Calculated properties

Calculations on Pb2STe (R-3m, no. 166) with PBE0 yield a computed band-gap energy of 1.47 eV.
With B3LYP, we obtain for Pb2SnS3 (P-3m1, no. 164) (at 2 GPa) a computed band-gap energy of 1.07 eV.
Calculations on HgGaTe2 (R-3m, no. 166) with DFT (r2SCAN) yield a computed band-gap energy of 0.00 eV.
Calculations on KLaTi2O6 (Pmm2, no. 25) (lattice parameters set to KLaHf2O6 values) with DFT (r2SCAN) yield a computed band-gap energy of 2.51 eV.
With DFT (PBE), we obtain for NaY2Zn8In (Pmm2, no. 25) (+1.6% strain along the [001] axis, no transverse cell relaxation) a computed band-gap energy of 0.00 eV.
With HSE06@PBE, we obtain for Ga2LuAlO6 (R3, no. 146) a computed band-gap energy of 5.45 eV.
With GW (G0W0 from LDA), we obtain for MoSSe (P-3m1, no. 164) (remark: doubtful) a computed band-gap energy of 2.81 eV. Experimentally, MoSSe (P3m1) has a band gap of 1.96 eV (film, 1 layer, 13 K, scanning tunnelling spectroscopy).
Calculations on GaB3N2P2 (Imm2) (+0.8% biaxial strain in the (010) plane) with PBE0 yield a computed band-gap energy of 2.90 eV.